compound & space group & system & functional & remark & result & lab value \\
\hline
Sn3GeSe8 & P2/m & - & revPBE+D3(BJ) & doubtful & mean electron mass 0.36 electron masses & - \\
LiAgTaNbO6 & C2 & - & GGA-PBE & - & hole mass (harmonic mean over directions) 2.434 m_e & - \\
MoZrTe4 & P21/m, No. 11 & neutral vacancy on the Te sublattice (VTe) (site 1 of 4), 24-atom cell, μi = μi(pure element) & rVV10 & - & defect formation energy 2.97 eV & - \\
Ga2AlPAs2 & I-4m2 & - & PW91 & - & hole mass (harmonic mean over directions) 0.178 m_e & - \\
C40 VSi2 & P6422, No. 181 & - & MACE-MPA-0 (machine-learned potential) & - & volume 12.6 Å³ per atom & volume = 12.82 Å³/atom (diffraction) \\
rock-salt AlP & Fm-3m, No. 225 & - & PET-OMat-S (machine-learned potential) & - & longitudinal speed of sound in a polycrystal 7.513 km/s; transverse speed of sound in a polycrystal 4.261 km/s; elastic Debye temperature 557.2 K & AlP (F-43m): Debye temperature = 687 K (300 K) \\
ThWB4 & Cmmm & (010) surface, 14.4 Å film & r²SCAN & - & density of states within about 0.2 eV of the Fermi level 0.325 states/eV per atom & - \\
GaSe (11-20) surface & P63/mmc, No. 194 & 13.4 Å thick layer & GGA-PBE & - & mean distance to the nearest neighbour 2.697 Å; distance between the film's outermost nuclei 11.58 Å; shortest distance between two atoms 2.503 Å & - \\
ferroelectric orthorhombic ZrO2 (1 0 0) surface & - & 5.3 Å thick layer & GGA-PBE & doubtful: it includes the strain energy of another functional's geometry & surface energy 1.00 J/m² & ZrO2 (monoclinic, P21/c): mean surface energy = 3.4 J/m² (surface enthalpy, anhydrous surface, averaged over facets, calorimetry on nanoparticles) \\
Ti2ZrBa3O9 & Amm2, No. 38 & neutral vacancy on the Ba sublattice (VBa) (site 1 of 2), 30-atom cell, μi = μi(pure element) & GGA-PBEsol & - & defect formation energy 9.00 eV & - \\
Hf3S4Se2 & P-3m1, No. 164 & - & PBE+D3(BJ) & - & lattice constant a 3.643 Å; lattice constant c 17.56 Å & - \\
ordered PdTe0.25S1.75 & R3, No. 146 & - & PET-OMat-S (machine-learned potential) & doubtful: the cell and its end members may not have kept one structure & energy of mixing from PdTe2 and PdS2 in the Pa-3 structure 27.63 meV/atom & - \\